With DFT-r2SCAN, we obtain for LiAuS [Fddd] a calculated band gap of 1.79 eV.
With DFT-r2SCAN, we obtain for a V_O[0] center in Co2AlO4 [#74] (O-rich) a formation energy of 4.79 eV.
Calculations on B2 ScAg [Pm-3m] (no spin) with DFT-r2SCAN yield an average volume per atom of 19.9 Å³ per atom. In experiments on ScAg (Pm-3m), the volume is 19.86 Å³/atom (diffraction).
With DFT-r2SCAN, we obtain for YRh4Ge6 [#121] a ρ of 8.10 g/cm^3, a signed distance to the hull of all other phases (positive above) of 33 meV per atom, an E_coh of 5.07 eV atom⁻¹ and a density of states at the Fermi level of 0.30 per eV per atom.